Simulation summary

antiperovskite Ca3AuN, uniaxial [001] strain of -1.2% / HSE06 / V/N: 22.4 A^3/atom; vs lab value: unstrained Ca3AuN (Pm-3m): volume 22.42 Å³/atom (diffraction)
trigonal HfSn2O6 (P-31m), +2.4% strain along [0001], no Poisson relaxation / HSE06 / calculated direct gap Eg,dir: 4.761 eV / strain energy: 5.361 meV atom⁻¹ / axial stress under uniaxial loading (tensile positive): 5.875 GPa
tetragonal LaFe2Ge2 (I4/mmm), uniaxial [100] strain of +1.6% / PBEsol / DOS within ~0.2 eV of EF: 0.789 states/eV per atom / strain energy: 1.814 meV atom⁻¹ / axial stress under uniaxial loading (tensile positive): 2.401 GPa
tetragonal Ir2CdAl (P4/mmm), at the lattice parameters of Ir2ZnAl / WC / DOS within ~0.2 eV of EF: 0.278 states/eV per atom
rhombohedral Hf2AlC (R3m) / r²SCAN / V/N: 16.6 A^3/atom
rhombohedral Na2ZnO2 (R-3m) / SevenNet-0 (machine-learned potential) (remark: doubtful: it relaxed to a cell whose proportions differ from the given one's by over 8%) / lowest q = 0 optical phonon frequency ν_opt (minus sign if imaginary): 80.97 cm^-1
CdI2-type silicon disulfide / AFQMC / crystal binding energy relative to isolated atoms: 4.262 eV/atom; vs lab value: SiS2 (Ibam): cohesive energy 4.21 eV per atom (heats of formation)
orthorhombic TaTi2W3 (Amm2) / PET-OMAD-S (machine-learned potential) / formation energy: -0.05 eV/atom
tetragonal Ca2IrAgC (P4/mmm) / PBEsol (remark: without LO-TO splitting) / ω_max(Γ): 817 cm^-1
Rh4Bi4Se3S (R3) / PBEsol (remark: doubtful: the gap is so narrow that the bands may be inverted) / electron effective mass: 0.34 m_0
orthorhombic Au2SiSe3 (Cmc21) / PBEsol / lowest q = 0 optical phonon frequency ν_opt (minus sign if imaginary): 29.48 cm^-1
trigonal MgHg2Zn5S8 (P3m1) / TASK / electron effective mass: 0.31 m_0
rhombohedral SnZnSe2 (R3m), P = 1 GPa / LDA / V/N: 24.9 A^3/atom
PtAl (P4/nmm) / r²SCAN / calculated VBM–CBM gap: 0.00 eV; vs lab value: PtAl (cubic chiral B20 (FeSi type), P213): band gap 0 eV (metallic, no gap)
cubic CaAg2In (Fm-3m), P = 3 GPa / r²SCAN / a: 6.902 angstrom / ρ_calc: 7.487 g/cm^3 / average nearest-neighbor distance ⟨dNN⟩: 2.989 angstrom / shortest center-to-vertex distance in the Ag coordination polyhedron: 2.989 angstrom / maximum first-shell bond length around silver: 2.989 angstrom / volumetric change: -4.259 %
monoclinic Ca3ZnO4 (Pm) / r²SCAN / calculated VBM–CBM gap: 2.40 eV
LiGeAs (R-3m) / BEEF-vdW / formation energy: -0.26 eV/atom
trigonal In5GaAs6 (P3m1) / HSE06 / calculated VBM–CBM gap: 0.33 eV
monoclinic Rb2PdCdHgCl8 (Cm) / PBEsol / formation energy: -1.18 eV/atom
trigonal InGa2AsSb2 (P3m1), -3% isotropic strain within the (10-10) plane / MACE-MPA-0 (machine-learned potential) (remark: without LO-TO splitting) / ω_max(Γ): 220 cm^-1
monoclinic Sc2Te2Se (Cc), shear strain of +3% between the [010] and [001] directions / PBEsol (remark: without LO-TO splitting) / ω_max(Γ): 277 cm^-1
orthorhombic NiPtCuAl (Pmmm) / r²SCAN (remark: without LO-TO splitting) / ω_max(Γ): 300 cm^-1
orthorhombic InGa2As3 (Imm2) / PET-OMat-S (machine-learned potential) / formation energy: -0.29 eV/atom
hexagonal SrMgNI (P-6m2) / PET-OMat-S (machine-learned potential) / formation energy: -0.89 eV/atom